Calculations on TiAl5TaMn2 (space group Cm) with PET-OMat-S (machine-learned potential) yield a cell volume per atom of 15 A^3/atom.
Calculations on FeGaAl (space group I4mm) (at a pressure of 6 GPa) with WC yield a cell volume per atom of 12 A^3/atom.
Calculations on Sc4BiS3 (space group I4/mmm) (+2% uniaxial strain along [110]) with DFT-PBEsol yield a cell volume per atom of 20 A^3/atom.
Calculations on La4GeSi3 (space group Pmm2) (biaxial ε∥ = -0.75%, (001) plane) with DFT-r2SCAN yield a cell volume per atom of 26 A^3/atom.
With DFT-PBEsol, we obtain for Al5N2Sb3 (space group Cm) a cell volume per atom of 19 A^3/atom.
With SevenNet-l3i5 (machine-learned potential), we obtain for KGaSnS4 (space group I-4) a cell volume per atom of 30 A^3/atom.
Calculations on WSe2 (space group P-6m2) with r2SCAN+D3(BJ) yield a cell volume per atom of 21 A^3/atom. Measurements on WSe2 (P63/mmc) find a volume of 20.15 Å³/atom (diffraction).
Calculations on chalcopyrite-type ZnSnSb2 (biaxial ε∥ = -2%, (110) plane) with DFT-PBEsol yield a cell volume per atom of 30 A^3/atom.